Simulation summary

| compound | space group | functional | remark | formation energy [eV/atom] | measured |
|---|---|---|---|---|---|
| monoclinic Cl2InP2V | Pm | PBE+D3(BJ) | - | -0.51 | - |
| zinc-blende GaP | F-43m | PBE+D3(BJ) | - | -0.45 | formation enthalpy -103 kJ/mol (from red phosphorus, at 298 K, by solution calorimetry in liquid tin) |
| Ga3B3N5Sb | P3m1 | PET-OMat-S (machine-learned potential) | doubtful: it includes the strain energy of another functional's geometry | -0.32 | - |
| HfSiC$_2$ | P6$_3$mc | PET-OMat-S+D3(BJ) (machine-learned potential) | - | -0.03 | - |
| Cd2SeTe | P-4m2 | SCAN | doubtful: it includes the strain energy of another functional's geometry | -0.57 | - |
| Pb$_2$Hg$_2$SeTe$_3$ | Cm | PET-OMAD-S (machine-learned potential) | - | -0.23 | - |
| CdSnS$_2$ | P-6m2 | DFT-LDA | doubtful: it includes the strain energy of another functional's geometry | -0.31 | - |
| InGa$_2$Sb$_3$ | Imm2 | revPBE+D3(BJ) | doubtful: it includes the strain energy of another functional's geometry | -0.05 | - |
| cubic perovskite YAlO$_3$ | - | optB88-vdW | - | -3.60 | YAlO3 (perovskite, Pnma): formation enthalpy -1813.4 kJ/mol (298 K) |
| TiTa$_2$MoCo$_8$ | P3m1 | MACE-MPA-0 (machine-learned potential) | - | -0.19 | - |
| AuAlNI | R3m | PET-MAD-S 1.6 (machine-learned potential) | doubtful: it includes the strain energy of another functional's geometry | -0.24 | - |
| Nb4WC2N3 | P-6m2 | DFT (PBE) | - | -0.81 | - |
| HfTi$_2$Si$_2$ | I4/mmm | DFT (PBE) | - | -0.61 | - |
| Sn$_2$FeNbO$_6$ | P4/mmm | r2SCAN meta-GGA | doubtful: it includes the strain energy of another functional's geometry | -1.79 | - |
| HfSi$_3$C$_2$Ge$_2$ | P3m1 | DFT (PBEsol) | - | 0.05 | - |
| Sr$_2$ZrNbO$_6$ | P4/mmm | BLYP | - | -3.29 | - |